DFT results

| formula | symmetry | system | experiment | method | atomic volume [Å^3/atom] |
|---|---|---|---|---|---|
| Co2Pt | Cmcm | -1.2% uniaxial strain along [100] | - | DFT-LDA | 11.7 |
| FeMnPtPd2Ni3 | Pm | at 6 GPa | - | PET-OMat-S (machine-learned potential) | 12.3 |
| C2H9N11O8 | C2/c | pressure: 0.5 GPa | C2H9N11O8 (C2/c) at ambient pressure: volume = 9.46 Å³/atom (298 K, diffraction) | HSE06+D3(BJ) | 9.1 |
| C3H5NSe2 | P-1 | - | - | rVV10 | 12.8 |
| BiInSi2O7 | C2 | - | - | hybrid DFT (HSE06) | 12.8 |
| ZrVCu2Ga4 | P4mm | -1.5% uniaxial strain along [100] | - | hybrid DFT (HSE06) | 15.2 |
| SnCd4O5 | I4 | - | - | DFT (PBEsol) | 13.5 |
| SnAu2Sb2 | R-3m | -1.5% biaxial strain parallel to (0001) | - | MACE-MPA-0 (machine-learned potential) | 24.8 |
| Al5W | R32 | -2% biaxial strain parallel to (10-10) | - | DFT (r2SCAN) | 14.7 |
| V3Ca2O8 | C2/m | -0.75% biaxial strain parallel to (001) | - | hybrid DFT (HSE06) | 11.9 |
| Ba2SrBr6 | P-62m | - | - | vdW-DF3-opt2 | 31.7 |
| Pt5CoFe | R3m | under uniaxial strain of +1% in the [0001] direction | - | SevenNet-l3i5 (machine-learned potential) | 14.5 |